Simulation summary

We ran r2SCAN on Zn2InAl3O8 (R-3m) and found that its electron effective mass is 0.33 m₀. When Cs₂Zn₃N₂S (#191) is calculated with LDA, the formation energy is -0.24 eV atom⁻¹. We ran PBEsol on zinc-blende CuCl (#216) (under uniaxial strain of +2% in the [001] direction) and found that its wavenumber of the lowest-lying optical phonon at the Brillouin zone centre (negative if imaginary) is 164.2 1/cm. We ran PBE on InGa₂As₂Sb (#156) and found that its formation energy is -0.18 eV atom⁻¹. We ran PBEsol on MnCoAs4 (P2/m) (+2% biaxial strain in the (001) plane, other dimensions held) and found that its magnetic moment per atom is 0.15 μB per atom. When Ba₂TaOsO₆ (#123) is calculated with MACE-MPA-0 (machine-learned potential), the formation energy is -2.47 eV atom⁻¹. We ran PBE on FeCo₄Ni₃ (#115) and found that its spin polarization near the Fermi level is -69.81 % and its maximum spin magnetic moment on a single atom is 2.684 Bohr magnetons. When CuSn₃O₄ (#99) (constrained to the CdSn₃O₄ lattice) is calculated with rev-vdW-DF2, the density of electronic states g(E) within roughly 0.2 eV on either side of the Fermi level is 0.241 states/eV per atom. When BaPd₅ (#191) is calculated with LDA, the wavenumber of the lowest-lying optical phonon at the Brillouin zone centre (negative if imaginary) is 62.72 1/cm. When TiNbO₄ (#29) (-3.6% biaxial strain parallel to (100)) is calculated with PBE, the calculated band gap Eg is 0.00 eV. When CaIrS2O (Cmcm) (at 2.5 GPa) is calculated with r2SCAN, the largest Ir–ligand distance in the first coordination shell is 2.338 Å and the dilatation ΔV/V is -2.591 %. When MgMnS2 (C2/m) is calculated with PET-OMat-S (machine-learned potential), the formation energy is -0.95 eV atom⁻¹. When VW (#65) is calculated with PBEsol, the density of electronic states g(E) within roughly 0.4 eV on either side of the Fermi level is 0.843 states/eV per atom. Measurements on Ru (P63/mmc) find a volume of 13.57 Å³/atom (diffraction). We ran PBE on Ru (Im-3m) and found that its cell volume per atom is 14.2 Å³/atom. We ran PBE on Pb₂ZrTiO₆ (#107) and found that its cell length a is 5.695 Å, its c-axis lattice parameter is 8.654 Å, its density is 7.686 g/cc, its mean NN distance is 2.050 Å, its shortest Ti–X distance (X in the first shell) is 1.798 Å and its largest Ti–ligand distance in the first coordination shell is 1.988 Å. We ran PBEsol on Li2AuSn (F-43m) and found that its density of electronic states g(E) within roughly 0.2 eV on either side of the Fermi level is 0.250 states/eV per atom, its mean Fermi speed is 10.61 10⁵ m/s, its free-carrier plasma energy averaged over all directions is 6.739 eV and its ⟨ρλ⟩ (orientational average) is 11.88 10⁻¹⁶ Ω m².